DFT results

Q: What does r2SCAN meta-GGA give for a hydrogen interstitial in CaNi₄Ge₂ in P4₂/mnm, #136?
A: The binding energy of one added H atom is 0.07 eV, the volume that one added H atom takes up is 3.9 Å³ and the change of the cell's net moment with one H atom added is 0.00 μB.

Task: estimate the VASP (PBE, rigid bands) result for H|Ge2Si2|Br at −1.5% strain with 20×10¹² holes per cm².
Answer: Stark shift of the gap 103 meV

Q: What does r2SCAN meta-GGA give for BaBe3O4 in P-62c?
A: The density is 4.39 g/cm³ and the cohesive energy is 6.04 eV/atom.

Task: estimate the a calculation of effective masses (r2SCAN on HSE06+D3's structure, without spin-orbit coupling) result for Pb3(AsO4)Br3 in R3m.
Answer: hole mass in the lightest direction 1.55 mₑ, hole mass in the heaviest direction 7.51 mₑ, holes' distance to the next band at their edge 0.08 eV, electrons' least distance to the next band, among the states near their edge 0.00 eV and holes' least distance to the next band, among the states near their edge 0.00 eV

Q: What does r2SCAN+rVV10 give for CrUO₅(SO₄) in P-1, #2?
A: The density is 4.41 g/cm³, the energy above competing phases is 44 meV/atom and the cohesive energy is 5.32 eV/atom.

Q: What does RPBE give for a (001)-oriented HfVAs surface in I4/mmm, #139?
A: The adsorption energy of H by RPBE is -0.13 eV.

Q: What does DFT (PBE) give for a (100)-oriented BaNiSn₃ surface in I4mm, #107 (no spin)?
A: The work function is 3.6 eV.

Q: What does RPBE give for a (001)-oriented Ni₅Al surface in P2/m, #10?
A: The adsorption energy of C by RPBE is 3.23 eV, the adsorption energy of O by RPBE is -0.45 eV and the adsorption energy of C less that of O by RPBE is 3.68 eV.

Q: What does DFT (PBE) give for the O-bridged dimer NC–Si–O–Si(O)–CH₃ (strain ε = +1.5%)?
A: The strain and crowding energy is 0.73 eV per dimer.

Task: estimate the r2SCAN, of the electrons alone, at long wavelengths result for cubic double perovskite strontium aluminum tantalate.
Answer: refractive index 2.004 and birefringence 0.000

Task: estimate the DFT (PBE) result for Cs₄Au₇Sn₂ in R-3m, #166.
Answer: net moment 0.0 μB per atom

Q: What does r2SCAN (on a learned potential's structures, which DFT didn't relax again where its forces were small, with any size correction from that potential's own relaxations) give for MgScRhO₄ in Imma, #74 (ion: Mg, by: vacancy, directions: 1)?
A: The migration barrier for Mg by vacancies is 0.45 eV.

Task: estimate the HSE06 hybrid DFT result for NaAlS₂ in P6₃mc, #186.
Answer: computed band gap 1.6 eV

Task: estimate the r2SCAN+rVV10 result for Sr₂HfZrSb₂ in P-4m2, #115.
Answer: density 6.62 g/cm³, energy above competing phases 126 meV/atom, cohesive energy 4.50 eV/atom and states at Fermi level 0.33 per eV per atom

Task: estimate the DFT (PBE) result for a (10-10)-oriented BaAlSi surface in P-6m2, #187.
Answer: surface energy 0.8 J/m²

Task: estimate the the study of a defect in HSE06 (on r2SCAN+rVV10's structures) result for lithium at the magnesium position in Mg₂PoSe in I-42d, #122.
Answer: defect's acceptor level by HSE06, above the valence-band top 0.63 eV and defect's deepest level by HSE06, from the nearer band edge 0.63 eV

Task: estimate the r2SCAN meta-GGA result for Lu2Co2I in P-6m2 (remark: the magnetic order is undecided).
Answer: largest atomic moment 1.67 μB, magnetisation 0.30 T, size of the spin polarisation at Fermi level 17 % and lead of parallel spins over the best other order 0.0 meV per magnetic atom

In the lab, In(TeO3)Cl (P21/c) shows a volume of 16.45 Å³/atom (293 K, diffraction).
Q: What does HSE06+D3 give for In(TeO₃)Cl in P2₁/c, #14?
A: The volume is 16 Å³ per atom.

Task: estimate the DFT (PBE) result for a (11-20)-oriented LiBaRh surface in P6₃/mmc, #194 (another cut).
Answer: surface energy 0.6 J/m²

Task: estimate the r2SCAN meta-GGA result for LiMo6S8 in P1.
Answer: density 5.09 g/cm³, cohesive energy 4.82 eV/atom and states at Fermi level 0.554 per eV per atom

Q: What does HSE (25% exact exchange, 33% in cubic BN) give for BP doped to 10^17.11 cm⁻³ with carbon and heat-treated at 700 °C following growth at 1050 °C in 10^−1 bar of hydrogen with the anion chemical potential a fraction 0 of the way from the anion-poor to the anion-rich limit?
A: The acceptor level is 0.0663 eV.

Task: estimate the r2SCAN meta-GGA result for RhCu6Au in Cmcm.
Answer: density 11.25 g/cm³, energy above competing phases 10 meV/atom, cohesive energy 4.04 eV/atom and states at Fermi level 0.32 per eV per atom

Task: estimate the r2SCAN meta-GGA result for In₆TeO₁₂ in R-3, #148.
Answer: volume 12 Å³ per atom

Task: estimate the DFT code (PBEsol) result for Ge: the Ge(001) surface with 3 O and 1 P added, structure b4476f.
Answer: energy from the start -4.76 eV

Q: What does r2SCAN+rVV10 give for PbInF₇ in P-1, #2?
A: The holes' distance to the next band at their edge is 0.14 eV, the electrons' least distance to the next band, among the states near their edge is 1.79 eV, the holes' least distance to the next band, among the states near their edge is 0.04 eV, the distance from the electrons' edge to the other spin's is 0.00 eV and the distance from the holes' edge to the other spin's is 0.00 eV.

Task: estimate the r2SCAN meta-GGA result for a (10-10)-oriented PrIr₃B₂ surface in P6/mmm, #191.
Answer: surface energy 2.3 J/m²

Task: estimate the r2SCAN meta-GGA result for brownmillerite Sr2In2O5 in Ima2.
Answer: density 5.73 g/cm³ and cohesive energy 4.87 eV/atom

Task: estimate the HSE (33% exact exchange) result for sodium-doped SnS with a dopant concentration of 10^19.95 cm⁻³, annealed at 350 °C after growth at 700 °C, an anion share of 1 and a hydrogen partial pressure of 10^−4 bar (remark: hydrogen from H2 or its compound with the anion, whichever gives it the lower chemical potential).
Answer: acceptor level 0.00140 eV

Task: estimate the r2SCAN+rVV10 result for PbHfF₈ in I-4m2, #119.
Answer: volume 12 Å³ per atom

Task: estimate the r2SCAN meta-GGA result for Ni₄GeSi in P-62m, #189.
Answer: volume 11 Å³ per atom

Task: estimate the DFT code (r2SCAN) result for GaSb, doped with 10^20.7 cm⁻³ Zn and 10^20 cm⁻³ Te, grown at 700 °C with anion share 0.85.
Answer: acceptor level 0.0106 eV and log10 of the solubility per cm³ 20.87

Q: What does our DFT code (PBE-D3) give for TON-SiGeO₄ (0 –NH– linkers)?
A: The stiffness under even strain is 24.8 GPa, the refractive index is 1.523 and the static permittivity is 4.22.